| formula | space group | system | functional | remark | bulk modulus [GPa] | lab value |
|---|---|---|---|---|---|---|
| MoSi2-type AlAu2 | - | - | GGA-PBEsol | - | 155 | - |
| YScInN3 | No. 156 | - | PET-OMat-S+D3(BJ) (machine-learned potential) | - | 176 | - |
| LaAgSb2 | No. 129 | under an applied pressure of 4 GPa | GGA-PBEsol | - | 88 | LaAgSb2 (tetragonal ZrCuSiAs-type, P4/nmm): bulk modulus = 67.5 GPa (powder, 300 K, synchrotron XRD under pressure) |
| fcc copper | - | - | MACE-MPA-0 (machine-learned potential) | - | 131 | bulk modulus = 140 GPa (fcc) |
| anti-CdCl2-type dicesium oxide | - | under an applied pressure of 4.5 GPa | PET-OMAD-S (machine-learned potential) | - | 32 | - |
| hcp elemental cadmium | - | under an applied pressure of 4 GPa | GGA-PBEsol | doubtful: the cell's symmetry or starting geometry may have kept it from a lower structure | 84 | Cd (P63/mmc) at ambient pressure: bulk modulus = 46 GPa (298 K) |
| LiCu2Ge | No. 225 | - | GGA-PBEsol | - | 105 | - |
| WNb3 | No. 123 | - | MACE-MPA-0 (machine-learned potential) | - | 206 | - |
| NaCl-type lanthanum monophosphide | - | - | GGA-PBEsol | - | 78 | bulk modulus = 67 GPa |
| niobium(II) oxide | No. 221 | - | PET-OMAD-S (machine-learned potential) | - | 236 | - |
| rock-salt scandium monophosphide | No. 225 | - | PET-OMAD-S (machine-learned potential) | - | 101 | - |
| MoVC | P3m1 | - | r²SCAN | - | 260 | - |
| perovskite KZnF3 | Pm-3m | - | GGA-PBEsol | - | 80 | bulk modulus = 77.6 GPa (from measured elastic constants) |
| Ga2AlN3 | No. 119 | +0.5% (001) biaxial strain | GGA-PBEsol | - | 190 | - |
| GaAl2P2As | No. 119 | - | PET-OMat-S+D3(BJ) (machine-learned potential) | - | 81 | - |
| thallium monoiodide | No. 63 | - | GGA-PBEsol | - | 18 | bulk modulus = 17.1 GPa |
| YTiN2 | No. 123 | - | GGA-PBEsol | - | 214 | - |
| Al4P3As | No. 160 | - | DFT-LDA | - | 86 | - |
| AlNbCP | P3m1 | - | GGA-PBEsol | - | 138 | - |
| OsAl2 | No. 139 | -1% (110) biaxial strain | GGA-PBEsol | - | 215 | - |
| CsK3Br4 | No. 221 | - | GGA-PBEsol | - | 14 | - |
| Na4I3Cl | No. 221 | - | PET-OMAD-S (machine-learned potential) | - | 18 | - |
| CsCl-type IrAl | - | under an applied pressure of 10 GPa | GGA-PBE | - | 275 | - |
| 3R-copper aluminum dioxide | - | - | PBEsol+D3 | - | 186 | bulk modulus = 200 GPa (high-pressure X-ray diffraction) |